[DFT-PBEsol] tungsten ditelluride, two-dimensional (2D) nanosheet, ε_yy = +1.6%, other strain components zero, y in-plane and ⊥ shortest lattice vector: average nearest-neighbour interatomic distance = 2.710 Å, geometric thickness (center to center of the outermost atoms) = 3.599 Å, shortest bond length from W to its first coordination sphere = 2.710 Å, distance from W to its farthest first-shell neighbor = 2.719 Å
[r2SCAN+D3(BJ)-ATM] ThAs [Pm-3m]: cell volume per atom = 24.0 Å³/atom [experimental value: ThAs (Fm-3m): volume = 26.62 Å³/atom (diffraction)]
[WC] tetragonal Ba2ZrTiO6 [P4/mmm]: theoretical VBM–CBM gap = 1.84 eV [experimental value: Ba2ZrTiO6 (alloy, Pm-3m): band gap = 3.3 eV (diffuse reflectance)]
[PET-OMAD-S (machine-learned potential)] monoclinic GaAlSb2 [C2/m], (001) biaxial strain, ε = +1%: strain energy = 0.967 meV per atom, mean in-plane normal stress in the tension-positive convention = 0.704 GPa
[PET-OMat-S (machine-learned potential)] α-cesium chloride, (001) biaxial strain, ε = +0.5% (remark: without LO-TO splitting): highest optical phonon frequency at Γ = 72 1/cm [experimental value: CsCl (Pm-3m): highest zone-centre phonon = 101 cm⁻¹ (film, far-infrared transmission)]
[DFT (r2SCAN)] trigonal RuIrNi [P3m1]: density of states within about 0.2 eV of the Fermi energy = 1.150 states/eV per atom, mean Fermi speed = 4.227 10⁵ m/s, electron spin polarization in an energy window around E_F = -19.59 %
[PET-OMat-S+D3(BJ) (machine-learned potential)] trigonal PbHgS2 [P3m1] (remark: without LO-TO splitting): highest optical phonon frequency at Γ = 258 1/cm
[PBE+rVV10L] cubic K2NaAsCl6 [Fm-3m], pressure: 1 GPa: harmonic mean of the directional hole effective masses = 2.178 m0
[DFT (r2SCAN)] tetragonal InAlHf2O6 [P4/mmm]: density of states within about 0.2 eV of the Fermi energy = 0.046 states/eV per atom
[DFT (LDA)] hexagonal AlBNP [P-6m2]: cell volume per atom = 13.9 Å³/atom
[HSEsol] trigonal Ge3Si5 [P3m1]: theoretical VBM–CBM gap = 0.86 eV
[DFT-PBE] trigonal GeSi3 [P3m1]: bulk modulus B_0 = 82 GPa
[DFT-PBE] InGaNb2S4Se4, two-dimensional (2D) nanosheet (remark: doubtful): CBM depth below vacuum = 5.29 eV
[DFT-PBEsol] GeSiO4 [Pmn21], +4.5% shear strain between [001] and [100]: lowest optical phonon frequency at Γ (imaginary shown as negative) = 176.8 1/cm
[DFT-PBE] rhombohedral MgCaO2 [R-3m]: cell volume per atom = 12.0 Å³/atom
[PET-OMAD-S (machine-learned potential)] monoclinic CuInW2O8 [C2/c], (001) biaxial strain, ε = +0.5%: strain energy = 0.247 meV per atom, mean in-plane normal stress in the tension-positive convention = 0.718 GPa
[GFN1-xTB (tight binding)] 3R graphite (carbon): relative energy E_rel (reference: P63/mmc structure) = -0.01 meV per atom
[r2SCAN+D3(BJ)] 2H-MoSSe: E_rel (reference: P-6m2 ordering, 35% unlike pairs) = -5.074 meV per atom
[MACE-MPA-0+D3(BJ) (machine-learned potential)] fluorite-type SiO2 [Fm-3m]: relative energy E_rel (reference: P41212 structure) = 1040 meV per atom
[SCAN] rhombohedral NaLiBi2O6 [R3]: theoretical VBM–CBM gap = 0.91 eV
[PBE+SOC] TaWS2Se2, two-dimensional (2D) nanosheet, uniaxial strain of +1.6% in the sheet plane, transverse to the shortest primitive vector: density of states within about 0.2 eV of the Fermi energy = 0.450 states/eV per atom
[r2SCAN+rVV10] alpha-tin monoxide [P4/nmm] (remark: doubtful: it includes the strain energy of another functional's geometry): relative energy E_rel (reference: Cmc21 structure) = -151.8 meV per atom
[DFT-PBE] monoclinic AgCd2FeTe4 [Cm]: E_form = -0.16 eV atom⁻¹
[DFT-PBEsol] tetragonal dihafnium nitride [P42/mnm], (001) biaxial strain, ε = +1%: cell volume per atom = 15.2 Å³/atom